{"formula": "hexagonal Hf3RhMn2Al3", "sg": "P-62m, no. 189", "xc": "r2SCAN+rVV10", "calculated energy gap [eV]": 0.00}
{"formula": "tetragonal Sr2Pd3CuBi4", "sg": "P-4m2, no. 115", "case": "uniaxial [100] strain of -2.4%, laterally clamped", "xc": "HSE", "calculated energy gap [eV]": 0.00}
{"formula": "monoclinic V2Ni7", "sg": "C2/m, no. 12", "xc": "GGA-PBEsol", "remark": "doubtful: it relaxed to a cell whose proportions differ from the given one's by over 8%", "calculated energy gap [eV]": 0.00}
{"formula": "monoclinic Cu2ZnSi2", "sg": "C2/m, no. 12", "case": "+2% isotropic strain within the (001) plane", "xc": "r2SCAN+D4", "calculated energy gap [eV]": 0.00}
{"formula": "BaPtBiO6", "sg": "P-31c", "xc": "r²SCAN", "calculated energy gap [eV]": 0.00}
{"formula": "tetragonal Pb2SnS2Te", "sg": "I4/mmm, no. 139", "xc": "WC", "calculated energy gap [eV]": 0.00}
{"formula": "monoclinic In4GaP3As2", "sg": "Cm, no. 8", "xc": "GW (G0W0@r2SCAN)", "calculated energy gap [eV]": 1.16}
{"formula": "rhombohedral ordered Sc2Se1.5Te1.5", "sg": "R-3m, no. 166", "case": "+0.75% isotropic strain within the (0001) plane", "xc": "SCAN+rVV10", "calculated energy gap [eV]": 0.71}
{"formula": "rhombohedral Si7Ge2Sn5", "sg": "R3m, no. 160", "xc": "HSE", "calculated energy gap [eV]": 0.40}
{"formula": "tetragonal SrCaFeGeO6", "sg": "I-4m2, no. 119", "xc": "HSE", "calculated energy gap [eV]": 0.00}
{"formula": "triclinic Rh4Pt6NiRu", "sg": "P-1, no. 2", "case": "keeping the Rh4Co6NiRu lattice", "xc": "HSE12s", "calculated energy gap [eV]": 0.00}
{"formula": "orthorhombic Pt6Cu2Zn", "sg": "Fmmm, no. 69", "xc": "GGA-PBEsol", "calculated energy gap [eV]": 0.00}
{"formula": "hexagonal Sr2NiCuAs2", "sg": "P-6m2, no. 187", "xc": "DFT-LDA", "calculated energy gap [eV]": 0.00}
{"formula": "rhombohedral SnBiSe3", "sg": "R-3, no. 148", "case": "(0001) biaxial strain, ε∥ = +1.6%, ε⊥ = 0", "xc": "HSE06+D3", "calculated energy gap [eV]": 0.59}
{"formula": "trigonal ordered AlP0.5Sb0.5", "sg": "P3m1, no. 156", "case": "keeping the Ga2PSb lattice", "xc": "HSE", "calculated energy gap [eV]": 0.95}
{"formula": "triclinic Zn2HgTe3", "sg": "P1, no. 1", "case": "uniaxial [001] strain of +2.4%, laterally clamped", "xc": "r2SCANh", "calculated energy gap [eV]": 0.85}
{"formula": "Ba3GeO", "sg": "Pnma", "case": "+3.6% shear strain between [001] and [100]", "xc": "SCAN+rVV10", "calculated energy gap [eV]": 0.41, "observed": "unstrained Ba3GeO (orthorhombic inverse perovskite, Pnma): band gap 0.58 eV (ceramic, 300 K, diffuse reflectance)"}
{"formula": "trigonal Zr2TiSe3Te3", "sg": "P3m1, no. 156", "case": "1.5 GPa", "xc": "HSE06+D3(BJ)", "calculated energy gap [eV]": 0.00}
{"formula": "hexagonal CsScS2", "sg": "P63/mmc, no. 194", "xc": "DFT-LDA", "calculated energy gap [eV]": 1.45}
{"formula": "rhombohedral GeI3", "sg": "R-3, no. 148", "case": "+3% isotropic strain within the (10-10) plane", "xc": "evGW0@r2SCAN", "calculated energy gap [eV]": 4.35}
{"formula": "trigonal NbSn4S6Se4", "sg": "P3m1, no. 156", "case": "shear strain of +3.6% between the [11-20] and [1-100] directions", "xc": "rVV10", "calculated energy gap [eV]": 0.00}
{"formula": "LuVPO", "sg": "Pmma", "case": "+2% biaxial strain in the (100) plane, other dimensions held", "xc": "HSE", "calculated energy gap [eV]": 1.24}
{"formula": "Sn2PtS6", "sg": "C2/m", "case": "-1.5% biaxial strain in the (001) plane", "xc": "DD-r2SCANH", "calculated energy gap [eV]": 2.34}
{"formula": "tetragonal NbTiN", "sg": "P4/nmm, no. 129", "case": "keeping the NbCrN lattice", "xc": "HSE", "calculated energy gap [eV]": 0.00}
{"formula": "In3Al2N4As", "sg": "Imm2", "case": "+1.6% biaxial strain in the (001) plane", "xc": "GAM", "calculated energy gap [eV]": 0.00}
{"formula": "W2CrSe4Te2", "sg": "P3m1", "case": "at 2 GPa", "xc": "HSE", "calculated energy gap [eV]": 1.18}
{"formula": "tetragonal Ba2Mg3Sb2O2", "sg": "I4/mmm, no. 139", "xc": "rMS-RPBEl", "calculated energy gap [eV]": 1.04}
{"formula": "chalcopyrite CuAlTe2", "case": "+1.6% [100] uniaxial strain", "xc": "TASK", "calculated energy gap [eV]": 2.30, "observed": "unstrained CuAlTe2 (I-42d): band gap 2.06 eV (approximate)"}
{"formula": "cubic Lu2Pt2O7", "sg": "Fd-3m, no. 227", "case": "-3.6% isotropic strain within the (111) plane", "xc": "revPBE0", "calculated energy gap [eV]": 3.95}
{"formula": "CuGe2Sb3", "sg": "Cc", "case": "at 1 GPa", "xc": "GGA-PBEsol", "calculated energy gap [eV]": 0.00}
{"formula": "monoclinic AsSe2", "sg": "C2/m, no. 12", "xc": "RS-DDH", "calculated energy gap [eV]": 0.95}
{"formula": "monoclinic Nb2BiS6", "sg": "C2/m, no. 12", "case": "-0.5% isotropic strain within the (001) plane", "xc": "HSE", "calculated energy gap [eV]": 0.00}